DFT results

| Crystal | Space group | Theory | Remark | Computed band gap [eV] | measured |
|---|---|---|---|---|---|
| Er2ZnS4 | Pnma | HSE06 | 4f levels left out | 3.35 | - |
| NaZnGe | P-6m2, no. 187 | r2SCAN | - | 0.00 | - |
| tetragonal ZnP2 | - | HSE06 | - | 2.16 | band gap = 2.21 eV (optical spectra) |
| Sm2As4O9 | P-1, no. 2 | HSE06 | 4f levels left out | 4.43 | - |
| Ca7HgGe16O40 | P1 | HSE06 | - | 4.21 | - |
| delafossite CuTaN2 | R-3m | HSE06 | - | 1.52 | optical gap = 1.5 eV (powder, diffuse reflectance) |
| CdAlSbSe | Pmn21, no. 31 | HSE06 | - | 1.43 | - |
| CaHg2Te3 | Cc | G0W0 with spin-orbit coupling | - | 0.81 | - |
| NaCa2IO6 | P21/c, no. 14 | HSE06 | - | 5.05 | - |
| NaMgBO3 | C2/c | HSE06 | - | 5.54 | - |
| CuInSnS4 | I-4 | HSE06 | - | 1.80 | CuInSnS4 (I-4): band gap = 1.4 eV (nanostructure, UV-vis absorption) |
| Ba3In2P4 | C2/c, no. 15 | DD-r2SCANH with spin-orbit coupling | - | 2.03 | - |
| Ga2TeS | P-6m2, no. 187 | HSE06 | - | 0.67 | - |
| Ba5OS4 | R-3m, no. 166 | DD-r2SCANH with spin-orbit coupling | - | 3.83 | - |
| Er3GaS6 | Pnnm | HSE06 | 4f levels left out | 1.74 | Er3GaS6 (Cmc21): band gap = 3.08 eV (powder, optical absorption edge) |
| Rb3Na(O2)4 | I-42m, no. 121 | r2SCAN+rVV10 | - | 0.75 | - |
| Hg4Te2SeS | I-42m, no. 121 | HSE06 | - | 0.00 | - |
| Ca2In2S5 | P-3m1 | G0W0 with spin-orbit coupling | - | 2.19 | - |
| SrFeTeO6 | C2, no. 5 | r2SCAN+rVV10 | - | 0.86 | - |
| CdZn4S5 | I-4, no. 82 | HSE06 | - | 3.04 | CdZn4S5 (alloy, F-43m): band gap = 3.25 eV (film, 190 nm, optical absorption) |
| Ba3Ge2Se7 | P21/c, no. 14 | r2SCAN+rVV10 | - | 2.02 | - |
| monoclinic SrAl2O4 | - | DD-r2SCANH with spin-orbit coupling | - | 8.01 | optical gap = 6.5 eV (onset of fundamental absorption in VUV spectra) |
| Ni3S8 | R-3 | r2SCAN | - | 0.00 | - |
| Ce2W2Si2C | C2/m, no. 12 | r2SCAN | - | 0.00 | - |